Calculated properties

We ran r2SCAN on Mg<sub>3</sub>ZnSTe<sub>3</sub> in R3m and found that its calculated minimum direct band gap is 2.127 eV.

We ran r2SCAN+D3(BJ) on CuC2N3 in Cmcm (+2% biaxial strain in the (010) plane) and found that its calculated minimum direct band gap is 2.491 eV.

We ran PBEsol on zinc-blende BeS in F-43m (-1% biaxial strain in the (111) plane) and found that its calculated minimum direct band gap is 5.386 eV.

We ran HSE06+D3(BJ) on Sn2PtS4Se2 in P3m1 (on the lattice of Ti2PtS4Se2) and found that its calculated minimum direct band gap is 1.959 eV.

When ordered Mg<sub>0.5</sub>Cd<sub>0.5</sub>O in R3m (under 4 GPa) is calculated with AM05, the calculated minimum direct band gap is 0.811 eV.

We ran PBEsol on Ag<sub>2</sub>CdSiS<sub>2</sub>Se<sub>2</sub> in Fmm2 and found that its calculated minimum direct band gap is 0.616 eV.

We ran r2SCAN-L on SnGe2STe2 in P3m1 (at 2 GPa) and found that its calculated minimum direct band gap is 0.610 eV.

We ran HSE06 on AlIn<sub>3</sub>NP<sub>3</sub> in Cm (+1.2% [100]/[010] shear strain) and found that its calculated minimum direct band gap is 0.490 eV.

When wolframite-type GaTaO4 in P2/c (+2.4% biaxial strain in the (001) plane, other dimensions held) is calculated with GW (G₀W₀@HSE06), the calculated minimum direct band gap is 5.831 eV.

We ran HSE06 on Al2S2Se in Immm and found that its calculated minimum direct band gap is 2.203 eV.

We ran LDA on Ag2BeSiTe4 in I-4 and found that its calculated minimum direct band gap is 0.838 eV.

We ran r2SCAN+rVV10 on W<sub>3</sub>MoSe<sub>4</sub>Te<sub>4</sub> in Pmm2 and found that its calculated minimum direct band gap is 1.062 eV.

We ran HSE12s on ordered Si<sub>0.5</sub>Ge<sub>0.25</sub>Sn<sub>0.25</sub> in Cm (uniaxially strained by -1.5% along [010], zero transverse strain) and found that its calculated minimum direct band gap is 0.676 eV.

We ran PBEsol0 on ZnBiI (zinc bismuth iodide) in Cmcm (uniaxially strained by +1.6% along [001]) (remark: doubtful) and found that its calculated minimum direct band gap is 0.955 eV.

When LuTiNO<sub>2</sub> in I2<sub>1</sub>2<sub>1</sub>2<sub>1</sub> is calculated with PBEsol, the calculated minimum direct band gap is 1.631 eV.

When AlB<sub>2</sub>P<sub>2</sub>As in I-4m2 is calculated with revM11, the calculated minimum direct band gap is 6.221 eV.

We ran DD-RSH-CAM+SOC on RbScTe<sub>2</sub> (rubidium scandium telluride) in R-3m (uniaxially strained by -1% along [1-100]) and found that its calculated minimum direct band gap is 2.284 eV.

When ordered In<sub>0.25</sub>Al<sub>0.75</sub>Sb in I-42m ((100) in-plane biaxial strain of -2%) is calculated with HSE06, the calculated minimum direct band gap is 1.654 eV.

We ran HSE06 on sinoite (Si<sub>2</sub>N<sub>2</sub>O) (ε<sub>biax</sub> = +4.5% in the (001) plane, all other strains zero) and found that its calculated minimum direct band gap is 5.810 eV.

When PbGe3Si2N8 in R3m is calculated with LDA, the calculated minimum direct band gap is 1.677 eV.

We ran HSE06 on Os4Si3Ge in R3 (on the lattice of V4Si3Ge) and found that its calculated minimum direct band gap is 1.169 eV.

Experiment gives unstrained CaF2 (Fm-3m) a smallest direct gap of 12.1 eV (far-UV reflectance). When α-CaF<sub>2</sub> (ε<sub>biax</sub> = +3% in the (110) plane, all other strains zero) is calculated with LDA, the calculated minimum direct band gap is 6.875 eV.

Experimentally, unstrained SnS2 (P-3m1) has a smallest direct gap of 2.88 eV (optical measurement). When 2H-SnS<sub>2</sub> ((10-10) in-plane biaxial strain of +1.6%) is calculated with r2SCANh, the calculated minimum direct band gap is 2.792 eV.

We ran r2SCAN on InGa<sub>2</sub>P<sub>3</sub> (indium gallium phosphide) in I-4m2 ((001) in-plane biaxial strain of -3%) and found that its calculated minimum direct band gap is 1.749 eV.

We ran r2SCAN0 on Ba3La4O9 in R32 and found that its calculated minimum direct band gap is 5.305 eV.

When K<sub>2</sub>NbSbO<sub>6</sub> in Fm-3m is calculated with GW (G₀W₀@r2SCAN), the calculated minimum direct band gap is 4.355 eV.

Measurements on CdCl2 (R-3m) find a band gap of 6.4 eV (single crystal, near-normal-incidence reflectance). We ran HSE06+D3(BJ) on CdCl<sub>2</sub> (cadmium chloride) in P3m1 and found that its calculated minimum direct band gap is 5.058 eV.

When CsKBe2Br6 in Cm is calculated with PBEsol+D3(BJ), the calculated minimum direct band gap is 4.656 eV.

We ran evGW0@r2SCAN on Pb<sub>2</sub>CdI<sub>6</sub> (lead cadmium iodide) in P-31m and found that its calculated minimum direct band gap is 3.847 eV.

We ran DD-RSH-CAM on YTeH in P-6m2 and found that its calculated minimum direct band gap is 2.215 eV.

We ran HSE06 on InGeI2Br in Cm and found that its calculated minimum direct band gap is 2.065 eV.

When AlBP2 in Pmn21 (+2.4% uniaxial strain along [001]) is calculated with HSE06, the calculated minimum direct band gap is 1.475 eV.